Compound  Space group  System  observed  Method  Enthalpy of formation [eV/atom]
tetragonal Sr2MgN2  I4/mmm  -  -  r2SCAN+rVV10  -0.69
SrY11Zn2S10  P4/nmm  -  -  r²SCAN  -1.96
trigonal ZnGaIO6  P312  -  -  r2SCAN+rVV10  -1.06
triclinic Rb4Nb4SbO6(B2O5)3(BO3)  P1  -  -  r²SCAN  -2.61
monoclinic copper(II) telluride  C2/m  ISPIN = 1  CuTe (Pmmn): formation enthalpy = -23.5 kJ/mol (give or take 0.016, at 298 K, from the electromotive force of cells)  r²SCAN  -0.08
Ni2Ir3Zn3  P4/mmm  -  -  r²SCAN  -0.17
trigonal Sr2(SO4)2·H2O  P3_121  -  -  r²SCAN  -2.13
cation-ordered orthorhombic zinc titanium nitride  -  -  -  r²SCAN  -1.06
trigonal Sr2Bi3FeO12  P-31m  -  -  HSE  -1.32
Ra3Ge4Se  I4/mcm  -  -  r2SCANh  -1.01
CaAl12Si4O27  P-3  -  -  r2SCAN+rVV10  -3.29
orthorhombic TaW2Co2NiB3  Pnma  -  -  r²SCAN  -0.47